According to HSE06+D3(BJ), the (11-20) rhombohedral InGaPSb surface (R3m) (8.5-Å-thick slab) has an ionization potential (IP) of 5.24 eV.

At the PBE0@PBE level, a sheet of In4TeSe2S (Pm) (2 layers) (remark: doubtful) shows an ionization potential (IP) of 6.34 eV.

According to r2SCAN+D4, In2Al4Ga2As5N3 (Pm) (remark: doubtful: it includes the strain energy of another functional's geometry) has an In₂Ga₆As₅N₃–In₂Al₆As₅N₃ mixing energy (Pm endmembers as reference) of 32.15 meV per atom.

According to DFT (LDA), copper substituting for magnesium (Cu_Mg) (site 3 of 3) in hexagonal LiMg₇ (P-6m2) (1-in-21 doping, with +0.5% equibiaxial strain parallel to (0001)) (remark: doubtful: it includes the strain energy of another functional's geometry) has a substitutional energy of 0.45 eV.

According to PET-OMat-S (machine-learned potential), phosphorus substituting for carbon (P_C) (site 1 of 2) in hexagonal TaC (P6₃mc) (1 in every 16 substituted) has a substitutional energy of 0.32 eV.

According to rVV10, AlB3P4 (C2/m) has an average interlayer distance d of 7.159 Å.

According to rSCAN, the (010) orthorhombic In₂GaP₃ surface (Imm2) (6.1-Å-thick slab) has an electron affinity χ of 4.41 eV.

According to PBE+D3(BJ), monoclinic Sb₄SeS₃Te₂ (Pm) has an average distance d_avg from Se to the 3 nearest atoms of 2.820 Å and an average distance d_avg from S to the 3 nearest atoms of 2.803 Å.

At the DFT-PBEsol level, monoclinic SnSi₂Ge₃C₆ (Cm) shows a SnSi₅C₆–SnGe₅C₆ mixing energy (Cm endmembers as reference) of 7.981 meV per atom.

According to PBE+D3(BJ), a two-dimensional structure of rhombohedral Sc₂Te₃ (R-3m) (layer count 3) has a mean distance to the closest neighbouring atom of 2.861 Å, a vertical distance between the top and bottom atoms of 26.81 Å and an average interlayer distance d of 9.953 Å.

According to DFT-PBE, the (10-10) w-BN surface (13.3-Å-thick slab) has an ionization potential (IP) of 6.46 eV.

At the MACE-MPA-0 (machine-learned potential) level, tetragonal SiO₂ (I-4) (remark: doubtful) shows a cell volume per atom of 16.6 Å^3/atom. In experiments on SiO2 (P3221), the volume is 12.56 Å³/atom (diffraction).

According to DFT-PBE, a two-dimensional structure of Pt₂TeSSe₂ (remark: doubtful: it includes the strain energy of another functional's geometry) has an E_mix (reference: PtSSe and PtTeSe sheets of the same type) of -4.346 meV per atom.

According to DFT-PBEsol, the (11-20) rhombohedral Bi surface (R-3m) (9.0-Å-thick slab) has a calculated band-gap energy of 0.00 eV. Experimentally, bulk Bi (R-3m) has a smallest direct gap of 0.01 eV (0 K, L-point gap of a semimetal, indirect band overlap).

According to DFT-PBE, a two-dimensional structure of GeCr₂SiSe₆ has a largest single-site spin moment (m_max) of 2.859 μ_B.

According to DFT (r2SCAN), neutral antisite silicon on the titanium sublattice (Si_Ti) in tetragonal LuTiSi (P4/nmm) (24-atom supercell, referenced to the pure elements) has an energy of formation of 0.21 eV.

At the rev-vdW-DF2 level, Sb substituting for S (next to 3 In) in rhombohedral ZnIn2S4 (R3m) (25% Sb) shows a calculated energy separation between the highest filled and lowest empty states of 0.000 eV.

According to DFT-PBEsol, a neutral hafnium monovacancy (V_Hf) (site 1 of 2) in monoclinic Ba₂SrHf₃O₉ (P2/m) (30 atoms/cell) has a largest single-site spin moment (m_max) of 0.432 μ_B.

At the DFT-PBEsol level, a two-dimensional structure of HfSTe shows a lattice parameter a of 3.736 Å and a vertical distance between the top and bottom atoms of 3.206 Å.

According to PBE+D3(BJ), a neutral selenium self-interstitial (Seᵢ) in triclinic Sn₂S₃Se (P-1) (24 atoms/cell) has a calculated energy separation between the highest filled and lowest empty states of 0.000 eV.

At the DFT-PBE level, neutral antisite phosphorus on the tellurium sublattice (P_Te) in a sheet of FePTe₃ (30-atom supercell, referenced to the pure elements) shows an energy of formation of -0.02 eV.

At the DFT-PBE level, trigonal BaCaGa₄P₄ (P-3m1) shows a K_0 of 59 GPa.

According to DFT (LDA), trigonal PdTeSe (P3m1) has an average DOS within approximately ±0.2 eV of the Fermi level of 0.439 states/eV per atom and a mean carrier speed at the Fermi energy of 5.904 10⁵ m/s.

At the HSE06@PBE level, monoclinic WSSe (C2/m) shows a calculated band-gap energy of 1.28 eV. In experiments on WSSe (P3m1), the optical gap is 1.84 eV (film, 1 layer, photoluminescence band centre).